At the PBEsol+SOC level, vanadium(III) bromide [C2/m] (spins ferromagnetic) shows a calculated band gap of 0.00 eV.

At the OFR2 level, CaCoO2 [P4/mmm] (at 4 GPa) shows a spin polarisation near the Fermi level of -69.62 % and a largest spin moment on one atom of 1.384 μB.

At the r²SCAN+D3(BJ) level, C10H8N2S2 [P21/c] (at 4 GPa) (remark: doubtful) shows a mean electron effective mass of 1.05 m_e.

According to evGW0@r²SCAN, Ba3ZrTi2O9 [Amm2] (-1% biaxial strain in the (001) plane) has a calculated band gap of 3.91 eV.

According to MACE-MPA-0 (machine-learned potential), AuAgPd2In [R3m] has a lowest optical phonon at the zone centre (negative if imaginary) of 44.29 cm⁻¹.

According to r2SCAN, cubic perovskite lanthanum ferrite has a formation energy of -2.71 eV/atom. In the lab, LaFeO3 (Pnma) shows a formation enthalpy of -1374 kJ/mol (298 K).

According to PET-OMat-S (machine-learned potential), TaTiNi2 [P4/mmm] has a lowest optical phonon at the zone centre (negative if imaginary) of -107.8 cm⁻¹.

At the MACE-MPA-0 (machine-learned potential) level, Mn2FeSi [P4/mmm] shows a volume of 11.3 Å³/atom.

According to PBEsol, InGa5P2Sb4 [P3m1] (at 4 GPa) has a volume of 24.9 Å³/atom.

According to MACE-MPA-0+D3(BJ) (machine-learned potential), InGa3Tl4Se8 [P3m1] has a volume of 28.2 Å³/atom.

According to HSE06, Ba2HgAs2 [Cmc2_1] (-2.4% biaxial strain in the (001) plane) has a calculated smallest direct gap of 0.636 eV.

At the PBEsol level, TaMoN [P4/nmm] (at 3 GPa) shows a volume of 12.0 Å³/atom. In the lab, TaMoN (P4/nmm) at ambient pressure shows a volume of 12.34 Å³/atom (diffraction).

At the r²SCAN+D3(BJ) level, C4H10N4O2 [P21/c] (+3.6% shear strain between [010] and [001]) shows an energy relative to the unstrained cell of 0.291 meV/atom and a shear stress of 0.366 GPa.

According to MACE-MPA-0 (machine-learned potential), W2Ir6SiGe3 [I4mm] has a formation energy of -0.18 eV/atom.

At the DD-PBE0 level, Ca3In2O6 [I4/mmm] shows a calculated smallest direct gap of 3.970 eV.

At the PBEsol level, hexagonal zinc telluride [P6_3mc] (+1.5% biaxial strain in the (11-20) plane) shows a mean electron effective mass of 0.08 m_e. In the lab, unstrained ZnTe (F-43m) shows an electron mass of 0.13 m_e.